Simulation summary

- BaCaTi2O6 (P4/mmm), P4/mmm order with 67% unlike pairs: DFT-PBEsol energy relative to the Fm-3m order -6.762 meV/atom
- Lu$_{2}$TaNbO$_{8}$ (P2): LAK hole mass (harmonic mean over directions) 1.803 m_e
- γ-pentaniobium trisilicide, -3% (11-20) biaxial strain: DFT (LDA) computed band gap 0.00 eV; vs experiment: unstrained Nb5Si3 (I4/mcm): band gap = 0 eV (metallic, no gap)
- tungsten monophosphide (WP) (P-6m2): DFT (LDA) density 12.62 g/cm³, mean distance to the nearest neighbour 2.439 Å, lattice constant a 3.204 Å, lattice constant c 3.181 Å, mean distance from the P site to its 6 nearest neighbours 2.439 Å; vs experiment: WP (MnP type, Pnma): density = 12.06 g/cm³ (direct density measurement)
- wurtzite ZnS (P63mc), -3% uniaxial strain along [11-20], other dimensions held: DFT-PBEsol static permittivity 8.5; vs experiment: unstrained ZnS (ZnS type): static permittivity = 8.3
- MnFeIn$_{4}$O$_{8}$ (F-43m), -1% (001) biaxial strain: MACE-MPA-0 (machine-learned potential) (remark: not the ground state) volume 13.6 Å³/atom
- Au$_{4}$HfS$_{4}$ (I-42m): DFT-PBE volume 23.3 Å³/atom
- Ti (Im-3m): WC density of states within about 0.2 eV of the Fermi level 2.171 states/eV per atom, mean Fermi velocity 3.101 10⁵ m/s, energy relative to the hcp structure 104.3 meV/atom
- GeV4O7 (P63): DFT (r2SCAN) largest spin moment on one atom 2.410 μB
- TiSiC$_{2}$ (P6$_{3}$mc): DFT-PBEsol lattice constant a 3.222 Å, lattice constant c 10.29 Å, density 3.591 g/cm³, mean distance to the nearest neighbour 1.913 Å
- ordered Ge$_{0.5}$Si$_{0.5}$O$_{2}$ (C2/m): vdW-DF-cx mean electron mass 0.37 m_e
- zinc tin diphosphide (ZnSnP$_{2}$) (Pmn2$_{1}$): DFT (LDA) volume 21.9 Å³/atom
- Al$_{5}$GaN$_{6}$ (P31m), -3% axial strain in the [0001] direction: HSE06@PBE computed smallest direct gap 5.088 eV
- AsI3, sheet: PW91 computed smallest direct gap 2.216 eV
- Ti2ScBiO6 (R3): SevenNet-0 (machine-learned potential) (remark: doubtful: it relaxed to a cell whose proportions differ from the given one's by over 8%) bulk modulus 138 GPa
- Fe$_{2}$PtNi$_{5}$ (Cmmm): DFT (r2SCAN) density of states within about 0.2 eV of the Fermi level 0.599 states/eV per atom, spin polarisation near the Fermi level -53.46 %, largest spin moment on one atom 3.216 μB
- Ge2Bi2Te5 (Cm), +0.8% biaxial strain in the (001) plane: DFT-PBE longest distance from Ge to its first shell of neighbours 3.423 Å, strain normal to the (001) plane -0.305 %
- YMgGe (Cmcm): DFT (LDA) computed band gap 0.00 eV
- Zr3N4 (Fd-3m): HSE06@PBE computed smallest direct gap 1.949 eV; vs experiment: Zr3N4 (cubic Th3P4 type, I-43d): band gap = 1.6 eV (direct; spectroscopy combined with theory, soft X-ray spectroscopy)
- ordered In$_{0.25}$Ga$_{0.75}$Te (P3m1): PBE+D3(BJ) shear modulus (Hill average) 16.38 GPa, Young's modulus (Hill average) 40.62 GPa, elastic constant C11 65.51 GPa, elastic constant C12 19.35 GPa, elastic constant C13 11.69 GPa
- Hf3Al3C5 (P63/mmc), -1% biaxial strain in the (0001) plane: DFT (r2SCAN) volume 11.7 Å³/atom
- trigonal elemental selenium, -2.25% [11-20] uniaxial strain, lateral dimensions fixed: PBE+D3(BJ) mean distance to the nearest neighbour 2.446 Å, shortest distance from Se to its first shell of neighbours 2.444 Å, longest distance from Se to its first shell of neighbours 2.451 Å
- PbMoS$_{4}$ (Cmmm): RPBE net moment 0.06 μB/atom
- GaSb (R-3m), at 2 GPa: DFT-PBEsol density 5.736 g/cm³, mean distance to the nearest neighbour 2.525 Å, shortest distance from Ga to another atom 2.427 Å; vs experiment: GaSb (zincblende, F-43m) at ambient pressure: density = 5610 kg/m³ (298 K)
- hafnium(IV) selenide (HfSe$_{2}$), 2D form, +1.6% in-plane biaxial strain: DFT-PBEsol (remark: without LO-TO splitting) top optical phonon 218 cm-1
- FeZnO$_{2}$ (P4mm): r2SCAN+rVV10 (remark: doubtful: it relaxed to a cell whose proportions differ from the given one's by over 8%) energy of formation -1.13 eV/atom
- Al2PAs (P-4m2): DFT (r2SCAN) bulk modulus 83 GPa
- AuBiS$_{2}$ (P3m1): PBE+D3(BJ) density of states within about 0.2 eV of the Fermi level 0.258 states/eV per atom, mean Fermi velocity 4.909 10⁵ m/s
- Nb$_{2}$CuAl (Pmmm), +2% (001) biaxial strain: DFT-PBEsol (remark: without LO-TO splitting) top optical phonon 341 cm-1
- FePd$_{9}$ (P-6m2): DFT-PBE volume 15.1 Å³/atom
- beta-VSO$_{5}$ (Pnma): PBE+U lattice constant a 7.251 Å, lattice constant b 6.395 Å, lattice constant c 7.471 Å; vs experiment: a = 7.389, b = 6.274, c = 7.079 Å (diffraction, on the paper's own axes)
- LiNbBr$_{6}$ (R-3): SevenNet-l3i5 (machine-learned potential) energy of formation -1.09 eV/atom